Computed values

compound	symmetry	method	result	measured
C20H13I	R-3	HSE	calculated least direct gap 3.96 eV; calculated band gap with spin-orbit coupling 3.97 eV; calculated least direct gap with spin-orbit coupling 3.97 eV	-
CsO6PaU	Imma	HSE	calculated least direct gap 3.89 eV; calculated band gap with spin-orbit coupling 3.47 eV; calculated least direct gap with spin-orbit coupling 3.47 eV	-
COY2	R-3m	HSE	calculated least direct gap 0.61 eV; calculated band gap with spin-orbit coupling 0.36 eV; calculated least direct gap with spin-orbit coupling 0.61 eV	-
Br7SeY3	P3m1	HSE	calculated least direct gap 4.02 eV; calculated band gap with spin-orbit coupling 3.94 eV	-
MgSO4 (anhydrous magnesium sulfate)	I41/amd	r²SCAN	calculated least direct gap 6.75 eV	-
NaLi4I5	I4/mmm	HSE	calculated least direct gap 5.15 eV; calculated band gap with spin-orbit coupling 4.77 eV; calculated least direct gap with spin-orbit coupling 4.77 eV	-
double perovskite cesium sodium iron chloride	Fm-3m	HSE	calculated least direct gap 3.11 eV	optical gap = 2.1 eV (roughly, at room temperature, by optical absorption and photoluminescence, on a single crystal)
Ba9Ca3Mo4N16	P21	HSE	calculated least direct gap 3.04 eV; calculated band gap with spin-orbit coupling 3.04 eV	-